Crystal & Symmetry & System & Functional & Remark & Result & observed \\
\hline
Ta$_2$O$_5$ & Cmmm, no. 65 & +2% uniaxial strain along [010] & PBE0+D3(BJ) & - & theoretical smallest direct gap 5.002 eV & unstrained Ta2O5 (Amm2): band gap = 4.0 eV (powder, diffuse reflectance) \\
LaNbO$_4$ & P$\bar{4}$m2, no. 115 & on the lattice of YNbO4 & r²SCAN & doubtful & direction-averaged hole mass m$_h$ (harmonic mean) 1.170 m0 & - \\